Simulation summary

DFT-r2SCAN gives HfTe (I41md) a formation energy of -0.7 eV per atom.
DFT-r2SCAN predicts that monoclinic AlPbAgTe3 (Cm, no. 8) (fixed AgCdAlTe3 cell) has a calculated energy gap of 0.8 eV.
DFT-r2SCAN predicts that tetragonal Zn2MnBa2As2O2 (I4/mmm, no. 139) (-1% (001) biaxial strain) (remark: without LO-TO splitting) has a highest phonon wavenumber at q = 0 (without LO–TO splitting) of 417 cm-1.
PET-MAD-S 1.6 (machine-learned potential) gives tetragonal AuPt5Y4Ca2 (I4/mmm, no. 139) a v_t (polycrystal) of 1.819 km/s and a Debye temperature Θ_D from the average sound velocity of 217.0 K.
DFT-r2SCAN predicts that triclinic AgMo4 (P-1, no. 2) has a DOS near E_F (about ±0.4 eV) of 0.873 states/eV per atom.
BLYP predicts that tetragonal KRb2CsS2 (P-4m2, no. 115) has a K_0 of 14 GPa.
DFT-PBEsol predicts that rhombohedral ZnMg3S3Te (R3m, no. 160) (fixed Cd3ZnS3Te cell) (remark: without LO-TO splitting) has a highest phonon wavenumber at q = 0 (without LO–TO splitting) of 309 cm-1.
DFT-r2SCAN gives monoclinic GaB3PAs3 (Cm, no. 8) a volume of 15 Å^3/atom.
PET-OMAD-S (machine-learned potential) gives triclinic AlPS2TeSe (P1, no. 1) ((1+1) SL) a volume of 25 Å^3/atom.
DFT-r2SCAN predicts that Sr2Y2O5 (C2/m) (on the lattice of Sr2Sc2O5) has a calculated direct band gap of 3.794 eV.
DFT-HSE06 gives trigonal Ga2Co2ZrLa (P-3m1, no. 164) a volume of 19 Å^3/atom.
DFT (LDA) gives monoclinic AsTe2 (C2/m, no. 12) a volume of 28 Å^3/atom.
DFT-r2SCAN gives NiAs-type beryllium selenide a volume of 15 Å^3/atom.
DFT-r2SCAN gives LiIrTe2 (R-3m) a volume of 23 Å^3/atom.
DFT-HSE06 gives CaSr3S4 (P4/mmm) (-1.5% biaxial strain in the (100) plane) a calculated energy gap of 3.3 eV.
MVS predicts that K2LuAlO4 (P2/m) has an effective mass of electrons of 0.45 m_e.
DFT (LDA) gives OsSb4 (C2221) (remark: doubtful: the gap is so narrow that the bands may be inverted) a reciprocal of the direction-averaged inverse hole effective mass of 0.665 m_e.
DFT-PBEsol predicts that orthorhombic AgCu3Nb6 (Amm2, no. 38) has a volume of 16 Å^3/atom.
DFT-r2SCAN gives orthorhombic Pt2YLa (Amm2, no. 38) (+0.8% (001) biaxial strain) a lattice parameter along the a axis of 4.560 Å, a cell length b of 3.910 Å, a lattice parameter c of 10.71 Å, a crystallographic density D_x of 10.75 g cm⁻³, an average nearest-neighbor distance ⟨d_NN⟩ of 2.941 Å and a smallest first-neighbour distance of yttrium of 2.977 Å.
DFT-HSE06 predicts that orthorhombic RbCsTe2 (Pmc21, no. 26) (-1% (001) biaxial strain) (remark: without LO-TO splitting) has a highest phonon wavenumber at q = 0 (without LO–TO splitting) of 178 cm-1.
Experimentally, unstrained Pb3O4 (minium, P42/mbc) has a highest zone-centre phonon of 548 cm⁻¹ (powder, 295 K, micro-Raman). DFT-PBEsol predicts that Pb3O4 (Pbam) (-1.5% biaxial strain in the (100) plane) (remark: without LO-TO splitting) has a highest phonon wavenumber at q = 0 (without LO–TO splitting) of 505 cm-1.
DFT-HSE06 predicts that tetragonal Al2GaZr (I4/mmm, no. 139) (under an applied pressure of 5 GPa) has a lowest zone-centre optic mode frequency (negative when imaginary) of 87.11 cm-1.
GW (G₀W₀@r2SCAN) predicts that Li3BiS4 (I-42m) has a calculated energy gap of 2.6 eV.
DFT-r2SCAN predicts that rhombohedral Al4ZnP4S (R3m, no. 160) has a volume of 20 Å^3/atom.
PBEsol+U predicts that orthorhombic Ni2Rb3CsO4 (Amm2, no. 38) (remark: doubtful: it includes the strain energy of another functional's geometry) has a ΔE_mix vs. I4/mmm Cs2NiO2 and I4/mmm Rb2NiO2 of 6.389 meV/atom.
PET-OMAD-S (machine-learned potential) predicts that orthorhombic Zn3HgS2Se2 (Amm2, no. 38) has a K_0 of 64 GPa.
HISS predicts that orthorhombic PdB (Cmcm, no. 63) has a calculated energy gap of 0.0 eV.
MS-PBEl gives trigonal InSiO3 (P-31m, no. 162) a formation energy of -1.9 eV per atom.
DFT-r2SCAN predicts that trigonal HgPb3S2Te2 (P3m1, no. 156) (fixed Cd3HgS2Te2 cell) has a lowest zone-centre optic mode frequency (negative when imaginary) of -27.82 cm-1.
r2SCAN+D4 gives hexagonal LaRbO2 (P63/mmc, no. 194) a formation energy of -2.9 eV per atom.
DFT-r2SCAN predicts that rhombohedral Al5AsSb4 (R3m, no. 160) (under an applied pressure of 3 GPa) has a lowest zone-centre optic mode frequency (negative when imaginary) of 39.65 cm-1.
MACE-MPA-0 (machine-learned potential) gives tetragonal EuSb2O4I (P4/mmm, no. 123) a volume of 18 Å^3/atom.